DFT results

Task: estimate the MGGAC result for CdLiAgO<sub>2</sub> (C2/m).
Answer: mean electron effective mass 0.20 electron masses

Task: estimate the HSE06 result for WVAl (P3m1) (remark: doubtful: it includes the strain energy of another functional's geometry).
Answer: formation energy -0.22 eV per atom

Q: What does PBEsol give for AlRbC<sub>2</sub>O<sub>6</sub> (R-3)?
A: The shear modulus (Hill average) is 34.87 GPa, the Young's modulus (Hill average) is 88.53 GPa, the elastic constant C11 is 179.8 GPa, the elastic constant C12 is 32.71 GPa and the elastic constant C13 is 38.04 GPa.

Task: estimate the r2SCAN result for BAl<sub>4</sub>Sb<sub>5</sub> (I-4) (remark: without LO-TO splitting).
Answer: highest zone-center phonon frequency 506 cm⁻¹

Task: estimate the HSE06 result for B<sub>2</sub>NAs (P-4m2) (uniaxial strain ε = +0.8% along [001]).
Answer: mean transverse strain -0.163 %

Experimentally, ZnS (F-43m) has a highest zone-centre phonon of 277 cm⁻¹ (Raman scattering at room temperature).
Q: What does r2SCAN give for ZnS (P3m1) (remark: without LO-TO splitting)?
A: The highest zone-center phonon frequency is 342 cm⁻¹.

Q: What does MACE-MPA-0 (machine-learned potential) give for CaMgGe<sub>2</sub>Al (I-4m2)?
A: The volume is 21.5 Å³ per atom.

Task: estimate the HSE06 result for Hg<sub>3</sub>CdMgS<sub>5</sub> (R3m) (biaxially strained by -1.5% in the (10-10) plane).
Answer: calculated band gap 1.10 eV

Task: estimate the r2SCAN result for Ni<sub>2</sub>Al<sub>3</sub> (Immm).
Answer: lowest optical phonon at the zone centre (negative if imaginary) 94.07 cm⁻¹

Task: estimate the WC result for RuTa<sub>5</sub> (C2/m).
Answer: density of states within about 0.2 eV of the Fermi level 0.694 states/eV per atom

Task: estimate the PBEsol result for Ba2MgRh (R3m).
Answer: elastic constant C44 3.09 GPa, Drude plasma energy (mean over directions) 2.907 eV, Drude plasma energy (in the basal plane) 2.955 eV, Drude plasma energy (along c) 2.809 eV, resistivity times mean free path, ρλ (mean over directions) 20.52 10⁻¹⁶ Ω m² and resistivity times mean free path, ρλ (in the basal plane) 19.89 10⁻¹⁶ Ω m²

Task: estimate the TASK result for Ag<sub>2</sub>SiS<sub>2</sub>Te (Imm2).
Answer: hole mass (harmonic mean over directions) 0.433 m_e